DFT results

| formula | space group | method | cell volume per atom [Å3/atom] | experimental value |
|---|---|---|---|---|
| orthorhombic Al<sub>2</sub>YbSe<sub>4</sub> | Cccm | r2SCAN+rVV10 | 24 | - |
| Cu6GaO8 | Immm | r2SCAN+U+rVV10 | 12 | - |
| monoclinic PdCo<sub>16</sub>Sr<sub>7</sub>O<sub>32</sub> | Pm | r2SCAN+U | 11 | - |
| tetragonal SnLa<sub>2</sub>O<sub>2</sub>Cl | P4/nmm | r2SCAN+rVV10 | 21 | - |
| tetragonal Hf<sub>3</sub>Y<sub>2</sub>BaTe<sub>3</sub> | I4/mmm | r²SCAN | 29 | - |
| orthorhombic Tm5PdGe2 | Cmcm, No. 63 | revTPSS | 23 | - |
| 2H-vanadium(IV) selenide | - | r2SCAN+rVV10 | 21 | - |
| triclinic AlNi<sub>4</sub>GeSi<sub>2</sub> | P1 | r²SCAN | 12 | - |
| defect chalcopyrite cobalt thiogallate | - | r2SCAN+rVV10 | 20 | - |
| tetragonal In<sub>2</sub>Ni<sub>9</sub>Pr | P4/mbm | r²SCAN | 14 | - |
| trigonal Mo<sub>2</sub>Ti<sub>3</sub>Pt<sub>2</sub>N<sub>4</sub> | P-3m1 | r²SCAN | 11 | - |
| hexagonal PbInNb<sub>16</sub>Si<sub>6</sub>C<sub>8</sub> | P-6m2 | r²SCAN | 14 | - |
| cubic Al<sub>2</sub>Co<sub>3</sub>Si<sub>3</sub>O<sub>12</sub> | Ia-3d | r2SCAN+U | 9 | volume 9.40 Å³/atom (diffraction) |
| trigonal Ta<sub>2</sub>SiC<sub>3</sub> | P-3m1 | r²SCAN | 12 | - |
| Na2BiNbO6 | R3 | r²SCAN | 14 | - |
| monoclinic Y<sub>7</sub>RbTe<sub>20</sub> | C2/c | r2SCAN+rVV10 | 32 | - |